DFT results

As measured, unstrained CaF2 (Fm-3m) has a band gap of 12.0 eV (298 K). DFT-r2SCAN predicts that cubic CaF2 (Fm-3m) (-2.25% uniaxial deformation along [111]) has a calculated band gap of 8.03 eV. r2SCAN+rVV10 predicts that trigonal AlAgCo2 (P3m1) has a net magnetic moment of 0.91 μB/atom. SG4 predicts that tetragonal Na2Cs2OAt2 (I4/mmm) has a bulk modulus of 10 GPa. When unstrained Ga2O3 (C2/m) is measured, the volume is 10.44 Å³/atom (273 K, diffraction). mBEEF gives corundum-type Ga2O3 (+4.5% uniaxial deformation along [1-100]) a volume of 9.9 Å³/atom.